{"compound": "(0001)-oriented CrSi2-type TaGe₂ surface", "system": "slab thickness = 4.5 Å", "method": "DFT (PBEsol)", "work function [eV]": 4.43}
{"compound": "TiGeSi", "space_group": "C2/c", "system": "(001) surface, 6.5 Å film", "method": "DFT (PBE)", "work function [eV]": 3.93}
{"compound": "(100)-oriented MoW surface", "space_group": "Cmmm, #65", "system": "slab thickness = 4.7 Å", "method": "DFT-LDA", "work function [eV]": 3.89}
{"compound": "(100)-oriented PdCo₃ surface", "space_group": "Imm2, #44", "system": "slab thickness = 5.1 Å", "method": "DFT-LDA", "work function [eV]": 4.49}
{"compound": "(101̄0)-oriented Pd₂Si surface", "space_group": "P6̄2m, #189", "system": "slab thickness = 16.8 Å", "method": "DFT (PBEsol)", "work function [eV]": 4.81, "observed": "Pd2Si (P-62m): work function = 5.1 eV"}
{"compound": "GaAlO3", "space_group": "R3m", "system": "sheet, 3 layers", "method": "r2SCAN+rVV10", "remark": "doubtful", "work function [eV]": 3.94}
{"compound": "TiW", "space_group": "Cmmm", "system": "(010) surface, 4.5 Å film", "method": "r2SCAN meta-GGA", "work function [eV]": 4.68}
{"compound": "(001)-oriented MoW₂Si₆ surface", "space_group": "C222, #21", "system": "slab thickness = 19.8 Å", "method": "DFT-LDA", "work function [eV]": 4.45}
{"compound": "(010)-oriented NiPdGe₂ surface", "space_group": "Pmn2₁, #31", "system": "slab thickness = 11.2 Å", "method": "optB88-vdW", "work function [eV]": 4.59}
{"compound": "(100)-oriented D023 Al₃Zr surface", "space_group": "I4/mmm, #139", "system": "slab thickness = 4.0 Å", "method": "r2SCAN meta-GGA", "work function [eV]": 3.91, "observed": "Al3Zr (phase not stated): work function = 3.31 eV (1400 K, approximate)"}
{"compound": "Ti5MoN6", "space_group": "C2/m", "system": "(100) surface, 4.5 Å film", "method": "r2SCAN meta-GGA", "work function [eV]": 3.23}
{"compound": "(010)-oriented CuLi₂O₂ surface", "space_group": "Immm, #71", "system": "slab thickness = 5.6 Å", "method": "DFT (PBE)", "work function [eV]": 3.45}
{"compound": "(0001)-oriented Cd₃Sc surface", "space_group": "P6₃/mmc, #194", "system": "slab thickness = 7.4 Å", "method": "DFT (PBE)", "work function [eV]": 3.99}
{"compound": "(112̄0)-oriented hexagonal close-packed Al surface", "system": "slab thickness = 7.1 Å", "method": "DFT (PBEsol)", "work function [eV]": 4.17, "observed": "Al (Fm-3m): work function = 4.08 eV (approximate, electrode metal)"}
{"compound": "(010)-oriented NbTa₅C₃N₃ surface", "space_group": "Amm2, #38", "system": "slab thickness = 4.5 Å", "method": "DFT (PBEsol)", "work function [eV]": 4.53}
{"compound": "TaS2", "space_group": "R-3m", "system": "sheet, 2 layers", "method": "vdW-DF2", "work function [eV]": 5.27, "observed": "TaS2 (P63/mmc): work function = 5.6 eV"}